Calculated properties

cubic CuLiO2 (Fd-3m), pH: 7
functional: a Pourbaix diagram (r2SCAN, with tabulated energies of ions and oxides)
thermodynamic driving force for aqueous decomposition at pH 7 and a potential of 1.23 V: 0.21 eV/atom
mole fraction of constituent elements other than O and H leached or evolved as gas at 1.23 V, pH 7: 50 %
volume of oxygen-bearing solid decomposition products relative to the original volume at 1.23 V and pH 7: 0.6

cubic TcUK2O6 (Fm-3m), pH: 7
functional: a Pourbaix diagram (r2SCAN, with tabulated energies of ions and oxides)
thermodynamic driving force for aqueous decomposition at pH 7 and a potential of 1.23 V: 0.31 eV/atom
mole fraction of constituent elements other than O and H leached or evolved as gas at 1.23 V, pH 7: 75 %

triclinic NiCuK4S4 (P-1), pH: 7
functional: a Pourbaix diagram (r2SCAN, with tabulated energies of ions and oxides)
thermodynamic driving force for aqueous decomposition at pH 7 and a potential of 1.23 V: 3.61 eV/atom
mole fraction of constituent elements other than O and H leached or evolved as gas at 1.23 V, pH 7: 90 %
volume of oxygen-bearing solid decomposition products relative to the original volume at 1.23 V and pH 7: 0.1

monoclinic NiZnLa3SrO8 (Cm), pH: 7
functional: a Pourbaix diagram (r2SCAN+U, with tabulated energies of ions and oxides)
thermodynamic driving force for aqueous decomposition at pH 7 and a potential of 1.23 V: 0.35 eV/atom
mole fraction of constituent elements other than O and H leached or evolved as gas at 1.23 V, pH 7: 100 %
volume of oxygen-bearing solid decomposition products relative to the original volume at 1.23 V and pH 7: 0.0